Simulation summary

When MnCu2Al (Fm-3m) (on the lattice of MnNi2Al) is calculated with HISS, the lowest optical phonon at the zone centre (negative if imaginary) is 164.7 cm⁻¹.
When LaRu<sub>2</sub>In<sub>2</sub>C (P4/mmm, #123) is calculated with PET-OMAD-S (machine-learned potential), the lowest optical phonon at the zone centre (negative if imaginary) is -35.00 cm⁻¹.
When ScMnCo4 (F-43m) (on the lattice of YMnCo4) is calculated with DFT (r2SCAN), the lowest optical phonon at the zone centre (negative if imaginary) is 138.2 cm⁻¹.
When hexagonal-diamond Ge (P63/mmc) is calculated with PET-OMAD-S (machine-learned potential), the lowest optical phonon at the zone centre (negative if imaginary) is 59.75 cm⁻¹, the mean lattice thermal conductivity at 300 K is 31.39 W/(m K), the lattice thermal conductivity across the c axis at 300 K is 31.67 W/(m K), the lattice thermal conductivity along the c axis at 300 K is 30.83 W/(m K) and the mean lattice thermal conductivity at 300 K with a single isotope of each element is 34.65 W/(m K). As measured, Ge (Fd-3m) has a thermal conductivity of 60 W/(m K) (300 K, handbook value). As measured, Ge (diamond cubic, Fd-3m) has a thermal conductivity of 58.6 W/(m K) (298 K). As measured, Ge (diamond, Fd-3m) has a thermal conductivity of 0.6 W/(cm K) (300 K).
We ran hybrid DFT (HSE06) on AuBiOTe (Cmme, #67) and found that its lowest optical phonon at the zone centre (negative if imaginary) is -29.83 cm⁻¹.
We ran rVV10 on SiHF<sub>3</sub> (Cmc2<sub>1</sub>, #36) (at 6 GPa) and found that its lowest optical phonon at the zone centre (negative if imaginary) is 85.71 cm⁻¹.
When Ca<sub>2</sub>Ir<sub>3</sub>Si (R-3m, #166) is calculated with DFT-PBEsol, the lowest optical phonon at the zone centre (negative if imaginary) is 63.85 cm⁻¹, the resistivity from phonons at 300 K (in the basal plane) is 88.62 μΩ cm, the resistivity from phonons at 300 K (along c) is 49.24 μΩ cm, the electron-phonon coupling constant λ is 0.968 and the electrons' mean free path at 300 K is 2.918 nm.
We ran DFT (r2SCAN) on MnCo (Pmma) (+1% biaxial strain in the (001) plane, other dimensions held) and found that its lowest optical phonon at the zone centre (negative if imaginary) is 152.3 cm⁻¹.
When Rh<sub>2</sub>Ni<sub>3</sub> (Immm, #71) (-1% biaxial strain parallel to (100)) is calculated with DFT (r2SCAN), the lowest optical phonon at the zone centre (negative if imaginary) is 108.3 cm⁻¹.
When WGe<sub>2</sub> (I4/mmm, #139) ([110] axis strained uniaxially by +1%) is calculated with PET-MAD-S 1.6 (machine-learned potential), the lowest optical phonon at the zone centre (negative if imaginary) is 157.1 cm⁻¹.
When CaSbNO<sub>2</sub> (Ima2, #46) (fixed SrSbNO<sub>2</sub> cell) is calculated with DFT-PBEsol, the lowest optical phonon at the zone centre (negative if imaginary) is -158.9 cm⁻¹.
When W<sub>3</sub>As<sub>4</sub> (I4/mmm, #139) is calculated with DFT (r2SCAN), the lowest optical phonon at the zone centre (negative if imaginary) is 32.64 cm⁻¹.
We ran DFT (r2SCAN) on AgCo<sub>2</sub>Al<sub>3</sub> (P4/mmm, #123) and found that its lowest optical phonon at the zone centre (negative if imaginary) is 74.53 cm⁻¹.
We ran DFT (r2SCAN) on RhGeO<sub>4</sub> (Cmmm, #65) and found that its lowest optical phonon at the zone centre (negative if imaginary) is 135.2 cm⁻¹.
When Al<sub>2</sub>Ge<sub>2</sub>O<sub>7</sub> (C2/m, #12) is calculated with DFT-PBEsol, the lowest optical phonon at the zone centre (negative if imaginary) is -96.00 cm⁻¹, the mean electronic relative permittivity is 3.441 and the long-wavelength refractive index (mean over directions) is 1.855.
When HgZn4Se2Te3 (R3m) (+1.2% uniaxial strain along [11-20]) is calculated with DFT-PBEsol, the lowest optical phonon at the zone centre (negative if imaginary) is 19.00 cm⁻¹.